First-principles data

At the PBEsol level, bismuth ferrite (R-3c, rhombohedral) shows an electronic density of states near the Fermi level (within about 0.4 eV) of 0.614 states/eV per atom, a spin polarization near the Fermi level of -60.16 % and a maximum local spin moment of 2.649 Bohr magnetons. In experiments on BiFeO3 (R3c), the ordered moment is 3.75 μB (for Fe).
At the r2SCAN level, PtHfSi (F-43m, cubic) (+1% uniaxial strain parallel to [001]) shows a strain-induced change in total energy of 0.857 meV/atom and a σ (uniaxial, tension positive) of 1.486 GPa.
At the HSEsol level, Nb5Mo (Cmmm) (-3.6% uniaxial strain along [010]) shows an atomic volume of 16.9 Å³/atom.
According to r2SCAN, HfSiC2 (P63mc) (at 5 GPa) has a calculated smallest valence-to-conduction band gap at the same k-point of 1.399 eV.
According to HSE06, Na3Sr3AsSb2 (P-62m) (at 4.5 GPa) has an atomic volume of 27.3 Å³/atom.
According to PET-OMat-S (machine-learned potential), ScIn2AlN4 (R-3m) has a min. optical phonon freq. at Γ (imag. as negative) of 89.22 cm-1.
At the r2SCAN+SOC level, Ba4MgZn3Al2 (Cm) shows an atomic volume of 31.3 Å³/atom.
At the r2SCAN+SOC level, Ag₃PdZr₄ (P4/mmm, tetragonal) shows an electronic density of states near the Fermi level (within about 0.2 eV) of 0.984 states/eV per atom.
According to HSE06, ZnLi₇ (Fm-3m, cubic) (remark: doubtful: it includes the strain energy of another functional's geometry) has a formation energy of -0.03 eV per atom.
According to HSE12, Zn₄SrBa (P6/mmm, hexagonal) (fixed BaSrAu₄ cell) has an electronic density of states near the Fermi level (within about 0.2 eV) of 0.735 states/eV per atom.
At the r2SCAN+SOC level, In₂AuCu₅ (I4/mmm, tetragonal) shows a calculated bandgap of 0.00 eV.
According to LDA, boron subphosphide (R-3m, rhombohedral) (under 15 GPa pressure) (remark: doubtful) has a hole effective mass (harmonic mean over directions) of 0.769 m0.
According to r2SCAN, 4H-ZnS (P63mc) (+1% uniaxial strain along [11-20]) has an atomic volume of 19.7 Å³/atom. When unstrained ZnS (4-layer polytype, P63mc) is measured, the volume is 19.81 Å³/atom (diffraction).
According to M11, Al2CS (P-4m2) (at 4.5 GPa) has a calculated smallest valence-to-conduction band gap at the same k-point of 7.207 eV.
At the HSE06 level, MnVZr₂ (R-3m, rhombohedral) (remark: doubtful) shows a formation energy of -0.06 eV per atom.
At the r2SCAN level, CGeSi (C2/m, monoclinic) shows a ρ_calc of 4.356 g/cm3, an average nearest-neighbour interatomic distance of 1.846 Å, an a-axis length of 11.34 Å, a lattice constant b of 3.408 Å, a c lattice constant of 4.930 Å and a lattice parameter β (conventional cell) of 115.5 degrees.